Calculated properties

formula & symmetry & system & method & remark & result & experiment \\
\hline
CsTlBr₃(331) & Fm3̄m, No. 225 & - & r2SCAN+rVV10 & - & specific surface energy 0.22 J/m^2 & - \\
Y₄Si₃H₄Br₄F₁₀(11̄2) & P1̄, No. 2 & - & DFT (r2SCAN) & may be polar & specific surface energy 0.40 J/m^2 & - \\
Cu2Hg3Ga2S2Cl6 & C2/c & - & HSEsol & - & heat of formation -0.78 eV per atom & - \\
LaGe₃Sb₃Se₉S₃ & R3c, No. 161 & - & DFT (r2SCAN) & - & B_0 30 GPa & - \\
MoCoB & Pnma, No. 62 & - & r2SCAN, from the Fermi surface & - & mean free-carrier plasma frequency ω_pl 1.94 eV & - \\
scheelite-type YCrO₄ & - & - & DFT (r2SCAN) & - & G 62 GPa; elastic modulus 165 GPa & - \\
TlNbO₂Br₂ & Amm2, No. 38 & - & DD-RSH-CAM with spin-orbit coupling & - & theoretical band gap 3.58 eV & - \\
CuScSe2 & P3m1 & - & HSEsol & - & theoretical band gap 1.51 eV & - \\
Sc₃HfN₄ & P6₃/mmc, No. 194 & - & DFT (r2SCAN) & the magnetic order is undecided & net spin moment 0.05 μB per atom & - \\
Rb₂BaCu & P3̄m1, No. 164 & spin-orbit: if heavy & r2SCAN with the coupling to phonons & - & γ (r2SCAN, with SOC correction if any) 9.13 mJ/(mol K²) & - \\
Ga₂Al₂Sb₃As(111̄) & C2, No. 5 & - & DFT (r2SCAN) & - & specific surface energy 0.62 J/m^2 & - \\
BeGeN₂ & P4̄m2, No. 115 & - & DFT (r2SCAN) & - & theoretical density 4.95 g/cm3; energy relative to the most stable decomposition products -158 meV/atom; cohesive energy of the solid 5.08 eV per atom & - \\
Ba₂PtSi & Cmcm, No. 63 & - & DFT (r2SCAN) & - & B_0 46 GPa & - \\
KNaNb₂Se₄ & P3̄m1, No. 164 & - & r2SCAN+rVV10 & - & cell volume per atom 21.3 Å^3/atom & - \\
Rb₂KAg₉Au₆ & P6/mmm, No. 191 & - & DFT (r2SCAN) & - & intrinsic resistivity at 300 K 9.3 μΩ·cm & - \\
K₃TaNb₂B₆O₁₈ & Pmn2₁, No. 31 & - & DFT (r2SCAN) & - & cell volume per atom 13.5 Å^3/atom & - \\
ZrTl₃(114) & I4/mmm, No. 139 & - & r2SCAN+rVV10 & - & work function 3.99 eV & - \\
Pb₆ZrO₈ & P2₁/c, No. 14 & - & Meep, on r2SCAN with the gap of HSE06 & - & wire-grid polarizer extinction ratio at 248 nm 53.5 dB; 248 nm transmittance as a wire-grid polarizer 42 % & - \\
NbV₂Si & P4₂/mmc, No. 131 & spin-orbit: if heavy & isotropic Eliashberg theory in r2SCAN & - & superconducting T_c within the isotropic approximation to Eliashberg theory 16.8 K & - \\
MgSb₂ & P2₁/c, No. 14 & - & r2SCAN+rVV10 & - & G 14 GPa; elastic modulus 37 GPa & - \\
2H-WS₂ & P6₃/mmc, No. 194 & - & r2SCAN+D4 & - & cell volume per atom 18.2 Å^3/atom & volume = 17.68 Å³/atom (diffraction) \\
Gd₅Ru₂O₁₂ & C2/m, No. 12 & - & DFT (r2SCAN) & - & B_0 162 GPa & - \\
scheelite-type KReO₄ & - & - & r2SCAN+rVV10 & - & heat of formation -2.06 eV per atom & formation enthalpy = -263 kcal/mol \\
Sc₂ReAl(110) & Fm3̄m, No. 225 & - & DFT (r2SCAN) & - & specific surface energy 1.71 J/m^2 & - \\